DD-r2SCANH run on Bi1 Cu2 K4 Sb1 (Amm2, no. 38) finished: calculated bandgap = 1.73 eV
HSE06 run on MoRu3Al2 (P4/mmm), (110) surface, 4.2 Å film finished: calculated bandgap = 0.00 eV
HSE12 run on WRu3 (I4/mmm), (100) surface, 9.5 Å film finished: calculated bandgap = 0.00 eV
r2SCAN+SOC run on Mo3Pd2N (P4132), (001) surface, 8.5 Å film finished: calculated bandgap = 0.00 eV
HSE06 run on Ru3 Si2 V1(110) slab (P4/mmm, no. 123), 4.1 Å slab finished: calculated bandgap = 0.00 eV
HISS run on Ge1 Hf3 Si1 Ta1 (Aem2, no. 39) finished: calculated bandgap = 0.00 eV
HSE06+D3(BJ) run on ordered PtSe₁.₅S₀.₅ (P3̄m1, no. 164) (remark: doubtful) finished: calculated bandgap = 0.34 eV
HSE06+D3(BJ) run on S1 Se1 Zr1 (Cmc2₁, no. 36) finished: calculated bandgap = 1.39 eV; vs experimental value: S1 Se1 Zr1 (alloy, P-3m1): band gap = 1.32 eV (optical absorption)
HSE06 run on Al1 Cu3 (Immm, no. 71) finished: calculated bandgap = 0.00 eV
r2SCAN run on La2Ni3Si2, (001) film, about 12 Å thick (on the ordered crystal's own axes) finished: calculated bandgap = 0.00 eV
r2SCAN run on ordered CuInSe₀.₂₅S₁.₇₅ (Imm2, no. 44) finished: calculated bandgap = 0.29 eV
HSE06 run on Ir8 Ni2 V1(100) slab (C2/m, no. 12), 19.5 Å slab finished: calculated bandgap = 0.00 eV
vdW-DF2 run on Ge5 Sn1(010) slab (P2₁/m, no. 11), H-terminated 4.1 Å slab finished: calculated bandgap = 1.50 eV
HSE06 run on Co3 Fe4 Ni2 Pt1(010) slab (Amm2, no. 38), 3.6 Å slab finished: calculated bandgap = 0.00 eV
LDA run on MgSO₄ (magnesium sulfate) (I4₁/amd, no. 141), (100)-oriented surface, 9.9 Å slab finished: calculated bandgap = 5.39 eV
HSE06 run on Ca2NbN3 (C2/c), (001) surface, 5.3 Å film finished: calculated bandgap = 2.71 eV
HSE06 run on Ca1 La4 Mg1 Zn6 (I4/mmm, no. 139) finished: calculated bandgap = 0.00 eV
HISS run on ordered Mg₀.₄Cd₀.₂Zn₀.₄Se (R3m, no. 160) finished: calculated bandgap = 2.57 eV
HSE06 run on Ge2 O6 Zr1(101̄0) slab (P3̄1m, no. 162), 12.7 Å slab finished: calculated bandgap = 4.62 eV
HSE06 run on Au2 In1 Mg4 (R3̄m, no. 166) finished: calculated bandgap = 0.00 eV
MS2 run on Ag1 Al1 Cd1 Hg1 Te4 (I4̄, no. 82) finished: calculated bandgap = 0.80 eV
r2SCAN run on Cr5 Mn1, (100) thin film, roughly 13 Å in thickness, a {100} face of the cubic parent, outermost chromium substituted with molybdenum finished: calculated bandgap = 0.00 eV
HSE06 run on Rb2 S4 Sn2 Sr1 (C2/m, no. 12) finished: calculated bandgap = 1.35 eV
HISS run on Al2 C2 Ta3 Zr1(112̄0) slab (P3m1, no. 156), 7.8 Å slab finished: calculated bandgap = 0.00 eV
r2SCAN+rVV10 run on V4Co3Ru (Im-3m) finished: calculated bandgap = 0.00 eV
HSEsol+SOC run on Cu1 La1 Pd1 Y1(110) slab (F4̄3m, no. 216), 7.5 Å slab finished: calculated bandgap = 0.00 eV
PBEsol run on TmCo2Ge2 (I4/mmm) finished: calculated bandgap = 0.00 eV
SCAN+rVV10 run on Cd1 Pb3 S2 Se2(112̄0) slab (R3̄m, no. 166), 6.2 Å slab finished: calculated bandgap = 0.56 eV
LDA run on C1 Cr1 Mo1 N1 (P3m1, no. 156) finished: calculated bandgap = 0.00 eV
HSE06 run on Ag1 Cl5 K4(100) slab (I4, no. 79), 14.3 Å slab finished: calculated bandgap = 4.50 eV
HSE06 run on Ag1 Au1 In1 Y1, (110) thin film, approximately 10 Å thick, with Pd on the outermost Ag sites finished: calculated bandgap = 0.00 eV
PBEsol run on As4 Be1 Cd1 Sn2 (I4̄2m, no. 121) finished: calculated bandgap = 0.00 eV